Benchmark for C6H8MnO4S2 (P21212)

Volume
- calculated, r²SCAN+rVV10: 9.9 Å³/atom
- experiment: 10.44 Å³/atom (294 K, diffraction)